GGA-PBEsol run on (11-20)-oriented wurtzite indium(III) antimonide surface, film thickness 6.9 Å finished: calculated smallest direct gap = 1.035 eV; vs lab value: bulk InSb (F-43m): band gap = 0.17 eV (298 K)
SevenNet-0 (machine-learned potential) run on MgNi₂O₄ (I4₁/a, no. 88) finished: volume = 10.3 Å³/atom
GGA-PBEsol run on ordered Si₂.₅Ge₁.₅C (R3m, no. 160), neutral Hᵢ defect, 30-atom supercell, referenced to the pure elements finished: defect formation energy = -0.17 eV
GGA-PBE run on hexagonal diamond Si (P63/mmc), (11-20) surface, 9.5 Å film, hydrogen-capped finished: electron affinity = 3.44 eV
r²SCAN run on (11-20)-oriented In₂AlP₃ surface (P3m1, no. 156), film thickness 8.1 Å finished: electron affinity = 3.98 eV
HSE06@PBE run on MoWS₂Se₂, 2D sheet finished: calculated band gap = 2.18 eV
GGA-PBEsol run on TiZrCN (R3m, no. 160), B_C defect (next to 3 Ti and 3 Zr), 1/8 substitution finished: density of states within about 0.4 eV of the Fermi level = 0.327 states/eV per atom
DFT-LDA run on (11-20)-oriented ordered Cd₀.₅Hg₀.₅Te surface (R3m, no. 160), film thickness 4.7 Å finished: calculated band gap = 1.88 eV
r²SCAN run on CsNiCl3-type caesium cadmium bromide, In_Cd defect, 1/6 substitution finished: calculated widest gap near the Fermi level = 2.013 eV, calculated gap between filled and empty levels = 0.477 eV; vs lab value: undoped CsCdBr3 (P63/mmc): optical gap = 4.1 eV (experimental value quoted from earlier work)
DFT-LDA run on SnGe₂SiO₈ (Cmm2, no. 35), neutral V_O defect (next to 2 Ge and 1 Sn), 24-atom supercell, referenced to the pure elements (remark: doubtful: it includes the strain energy of another functional's geometry) finished: defect formation energy = 4.47 eV
PET-MAD-S 1.6 (machine-learned potential) run on NbW₃S₄Se₄ (P3m1, no. 156), neutral V_Se defect (site 1 of 4), 36-atom supercell, referenced to the pure elements (remark: doubtful: it includes the strain energy of another functional's geometry) finished: defect formation energy = 2.05 eV
PET-MAD-S 1.6 (machine-learned potential) run on (100)-oriented orthorhombic palladium diselenide surface, film thickness 15.8 Å finished: surface energy = 0.26 J/m2
HSE06@PBE run on MgZnI4 (P2/m), sheet, 1 layer finished: electron affinity = 3.82 eV
PBEsol0 run on ordered AlAs₀.₅Sb₀.₅ (R3m, no. 160), neutral Al_As defect, 28-atom host supercell (remark: doubtful) finished: calculated widest gap near the Fermi level = 0.779 eV, net spin moment of the cell = 2 μB
optB88-vdW run on (110)-oriented TiGeSi surface (F222, no. 22), film thickness 6.3 Å finished: work function = 4.81 eV
LAK run on WMo₂ReS₈ (Pmm2, no. 25), Bi_Mo defect (site 2 of 2), 1/4 substitution finished: density of states within about 0.4 eV of the Fermi level = 0.372 states/eV per atom